First-principles data

[r2SCAN+rVV10] CuSiO₃ (Pmma), -1.6% biaxial strain in the (001) plane (remark: not the ground state): highest spin moment of any atom = 0.693 Bohr magnetons
[MN12-SX] AlRuCrHf (F4̄3m), spins parallel: highest spin moment of any atom = 3.401 Bohr magnetons
[r²SCAN] MnNaPO₅ (P1̄), +1.5% shear strain between [001] and [010]: highest spin moment of any atom = 2.599 Bohr magnetons, energy relative to the unstrained structure = 0.251 meV/atom, shear stress τ = 0.434 GPa
[HSE06] CuCdF5 (C2/m) (remark: doubtful: the run may have ended in a false, metastable or unconverged electronic or spin state): highest spin moment of any atom = 0.710 Bohr magnetons
[HSE06] RbAgRuCl6 (P312), on the lattice of KAgRuCl6 (remark: doubtful: the run may have ended in a false, metastable or unconverged electronic or spin state): highest spin moment of any atom = 1.319 Bohr magnetons
[r²SCAN] perovskite KNiF3 (Pm-3m), -0.75% biaxial strain in the (001) plane: highest spin moment of any atom = 1.699 Bohr magnetons, energy relative to the unstrained structure = 1.174 meV/atom, average in-plane stress (σxx + σyy)/2 (tensile > 0) = -1.551 GPa [experiment: unstrained KNiF3 (cubic, Pm-3m): ordered moment 2.2 μB (for Ni, 4.2 K)]
[HSE06] MnNaO₂ (P2/c), -1.5% uniaxial strain along [001]: highest spin moment of any atom = 3.711 Bohr magnetons [experiment: unstrained MnNaO2 (C2/m): ordered moment 2.92 μB (for Mn, neutron powder diffraction)]
[PBE+U] Ni₅Na₂Ge₄O₁₄ (P1̄): highest spin moment of any atom = 1.800 Bohr magnetons